{"compound": "rock-salt MnO", "space_group": "Fm-3m", "system": "(110) surface, 6.3 Å film", "method": "rigid-ion Morse (force field)", "remark": "not the ground state", "surface energy [J/m2]": 1.72}
{"compound": "TiWO₅", "space_group": "No. 31", "system": "(100)-oriented surface, film thickness 9.5 Å", "method": "r2SCAN meta-GGA", "remark": "doubtful: it includes the strain energy of another functional's geometry", "surface energy [J/m2]": 0.87}
{"compound": "WPtNi", "space_group": "No. 44", "system": "(100)-oriented surface, film thickness 4.1 Å", "method": "DFT (PBE)", "remark": "doubtful: it includes the strain energy of another functional's geometry", "surface energy [J/m2]": 2.80}
{"compound": "wurtzite cadmium oxide", "space_group": "No. 186", "system": "(101̄0)-oriented surface, film thickness 15.7 Å", "method": "DFT (PBEsol)", "surface energy [J/m2]": 0.80, "lab value": "CdO (Fm-3m): mean surface energy 0.5 J/m² (rough surface enthalpy from heat of dissolution of powder, heat of solution calorimetry)"}
{"compound": "TaNbC₂", "space_group": "No. 187", "system": "(112̄0)-oriented surface, film thickness 7.4 Å", "method": "DFT (PBEsol)", "surface energy [J/m2]": 2.53}
{"compound": "Pb₃Se₂Te", "space_group": "No. 139", "system": "(110)-oriented surface, film thickness 12.5 Å", "method": "DFT (PBEsol)", "remark": "doubtful", "surface energy [J/m2]": 0.15}
{"compound": "molybdenum (Mo)", "system": "(111)-oriented surface, film thickness 7.2 Å", "method": "DFT (PBE)", "remark": "doubtful: it includes the strain energy of another functional's geometry", "surface energy [J/m2]": 3.11, "lab value": "Mo (Im-3m): mean surface energy 3 J/m²"}
{"compound": "PtSTe", "space_group": "No. 156", "system": "(112̄0)-oriented surface, film thickness 7.7 Å", "method": "r2SCAN meta-GGA", "remark": "doubtful: it includes the strain energy of another functional's geometry", "surface energy [J/m2]": 0.95}
{"compound": "L12 AuCu₃", "system": "(111)-oriented surface, film thickness 12.9 Å", "method": "MACE-MPA-0 (machine-learned potential)", "surface energy [J/m2]": 0.99}
{"compound": "MnP-type nickel monosilicide", "space_group": "No. 62", "system": "(100)-oriented surface, film thickness 10.2 Å", "method": "DFT (PBE)", "surface energy [J/m2]": 2.24}
{"compound": "TaNbN₂", "space_group": "No. 26", "system": "(010)-oriented surface, film thickness 17.2 Å", "method": "DFT (PBE)", "surface energy [J/m2]": 0.94}
{"compound": "ilmenite-type cobalt titanate", "system": "(0001)-oriented surface, film thickness 4.7 Å", "method": "DFT (PBE)", "surface energy [J/m2]": 0.59}
{"compound": "TiVSi₄", "space_group": "No. 38", "system": "(010)-oriented surface, film thickness 3.5 Å", "method": "revPBE", "surface energy [J/m2]": 1.96}
{"compound": "ScHfRu2", "space_group": "P4/mmm", "system": "(110) surface, 4.6 Å film", "method": "PET-OMAD-S (machine-learned potential)", "surface energy [J/m2]": 2.11}
{"compound": "Cd₄ZnTe₅", "space_group": "No. 44", "system": "(100)-oriented surface, film thickness 9.2 Å", "method": "PET-OMat-S (machine-learned potential)", "surface energy [J/m2]": 0.19}
{"compound": "HZO (HfZrO₄)", "space_group": "No. 7", "system": "(010)-oriented surface, film thickness 5.2 Å", "method": "DFT (PBEsol)", "remark": "doubtful: the cells may differ in a second way, such as a distortion that only some of them made, so their differences needn't come from the stated change", "surface energy [J/m2]": 1.32}
{"compound": "Cd₅S₃Se₂", "space_group": "No. 119", "system": "(100)-oriented surface, film thickness 6.3 Å", "method": "r2SCAN meta-GGA", "surface energy [J/m2]": 0.45}
{"compound": "TaWMoP3", "space_group": "Amm2", "system": "(010) surface, 8.1 Å film", "method": "r2SCAN meta-GGA", "remark": "doubtful: it includes the strain energy of another functional's geometry", "surface energy [J/m2]": 2.62}
{"compound": "Mg₂AsCl", "space_group": "No. 160", "system": "(112̄0)-oriented surface, film thickness 4.4 Å", "method": "SCAN", "remark": "doubtful: it includes the strain energy of another functional's geometry", "surface energy [J/m2]": 0.36}
{"compound": "HfZr", "space_group": "No. 187", "system": "(112̄0)-oriented surface, film thickness 6.4 Å", "method": "DFT (PBE)", "surface energy [J/m2]": 1.76}
{"compound": "Nb5V2", "space_group": "C2/m", "system": "(100) surface, 4.6 Å film", "method": "PET-OMat-S (machine-learned potential)", "surface energy [J/m2]": 2.13}
{"compound": "Hg₂STe", "space_group": "No. 160", "system": "(112̄0)-oriented surface, film thickness 6.6 Å", "method": "DFT (PBEsol)", "surface energy [J/m2]": 0.19}
{"compound": "ScGaN2", "space_group": "R-3m", "system": "(10-10) surface, 3.6 Å film", "method": "optB88-vdW", "remark": "doubtful: it includes the strain energy of another functional's geometry", "surface energy [J/m2]": 1.87}
{"compound": "scandium monogermanide (ScGe)", "space_group": "No. 63", "system": "(110)-oriented surface, film thickness 11.1 Å", "method": "DFT (PBEsol)", "surface energy [J/m2]": 1.80}
{"compound": "Pt₄Pd", "space_group": "No. 12", "system": "(100)-oriented surface, film thickness 12.0 Å", "method": "r2SCAN meta-GGA", "remark": "doubtful: it includes the strain energy of another functional's geometry", "surface energy [J/m2]": 1.96}
{"compound": "rock-salt MgS", "space_group": "Fm-3m", "system": "(001) surface, 13.1 Å film", "method": "MACE-MPA-0+D3(BJ) (machine-learned potential)", "surface energy [J/m2]": 0.72}
{"compound": "KAgBr₂", "space_group": "No. 164", "system": "(101̄0)-oriented surface, film thickness 11.0 Å", "method": "PBE+D3", "remark": "doubtful: it includes the strain energy of another functional's geometry", "surface energy [J/m2]": 0.25}
{"compound": "CaSn", "space_group": "No. 63", "system": "(010)-oriented surface, film thickness 17.2 Å", "method": "DFT-LDA", "remark": "doubtful: it includes the strain energy of another functional's geometry", "surface energy [J/m2]": 0.52}
{"compound": "Hf₂P₂S", "space_group": "No. 164", "system": "(112̄0)-oriented surface, film thickness 5.6 Å", "method": "DFT (PBEsol)", "surface energy [J/m2]": 0.79}
{"compound": "TiPdSi₂", "space_group": "No. 31", "system": "(100)-oriented surface, film thickness 5.9 Å", "method": "DFT-LDA", "remark": "doubtful: it includes the strain energy of another functional's geometry", "surface energy [J/m2]": 1.51}
{"compound": "ferroelectric lithium niobate", "space_group": "No. 161", "system": "(112̄0)-oriented surface, film thickness 5.1 Å", "method": "AM05", "remark": "doubtful: it includes the strain energy of another functional's geometry", "surface energy [J/m2]": 0.94}
{"compound": "HfSnO₄", "space_group": "No. 65", "system": "(010)-oriented surface, film thickness 13.6 Å", "method": "DFT (PBE)", "remark": "doubtful: it includes the strain energy of another functional's geometry", "surface energy [J/m2]": 1.10}